Calculated properties

CaAg₂Zn₂ (space group No. 139) by DFT-HSE06 => bulk modulus K 54 GPa
La₃GaO (space group No. 221) by SevenNet-l3i5 (machine-learned potential) => bulk modulus K 61 GPa
TiNiGe (space group P-62m) by DFT-PBEsol => bulk modulus K 175 GPa
CaScAu₂Pb₂ (space group No. 164) by DFT-PBEsol (remark: doubtful: it relaxed to a cell whose proportions differ from the given one's by over 8%) => bulk modulus K 59 GPa
herzenbergite (SnS) by DFT-r2SCAN => bulk modulus K 25 GPa; vs expt.: bulk modulus = 36.6 GPa (synchrotron powder XRD under pressure)
TiVZn₄ (space group No. 123) by MACE-MPA-0 (machine-learned potential) => bulk modulus K 102 GPa
SrMg₂Ag₄ (space group No. 139) by PET-OMAD-S (machine-learned potential) => bulk modulus K 55 GPa
In₃P₂As (space group No. 119) by MACE-MPA-0 (machine-learned potential) => bulk modulus K 64 GPa
Pb₂SeTe (space group No. 166) by DFT-PBEsol => bulk modulus K 49 GPa
Ca₄Pt₂FeNiN₂ (space group No. 139) by MACE-MPA-0 (machine-learned potential) => bulk modulus K 87 GPa
Sr₄Au₂AsP (space group No. 10) by DFT-PBEsol => bulk modulus K 34 GPa
Li₂HF (space group No. 12) by DFT-PBEsol => bulk modulus K 53 GPa
Bi₂STeI₂ (space group No. 156) by DFT (LDA) => bulk modulus K 26 GPa
BaRuIrAs₂ (space group No. 119) by DFT-PBEsol => bulk modulus K 91 GPa
BeHgCdS₃ (space group No. 44) by DFT-PBEsol => bulk modulus K 70 GPa
Ba2Ga3Si (space group P-6m2) by PET-OMAD-S (machine-learned potential) => bulk modulus K 41 GPa
IrRu3 (space group P63/mmc) by DFT-r2SCAN => bulk modulus K 353 GPa
HgGa₄Bi₄Se (space group No. 160) by PET-MAD-S 1.6 (machine-learned potential) => bulk modulus K 43 GPa
Cu2TiP2 (space group P-3m1) by PET-OMAD-S (machine-learned potential) => bulk modulus K 144 GPa
Pt₅Sn (space group No. 189) by PET-OMat-S (machine-learned potential) => bulk modulus K 201 GPa
Ta₃Si₂ (space group No. 127) by PET-OMat-S (machine-learned potential) => bulk modulus K 206 GPa
BeCu₂GeSe₄ (space group No. 121) by DFT-PBEsol => bulk modulus K 73 GPa
Na4AuI2Cl (space group P2/m) by DFT-PBEsol => bulk modulus K 19 GPa
Mg6SnPbNF (space group F-43m) by SevenNet-0 (machine-learned potential) => bulk modulus K 59 GPa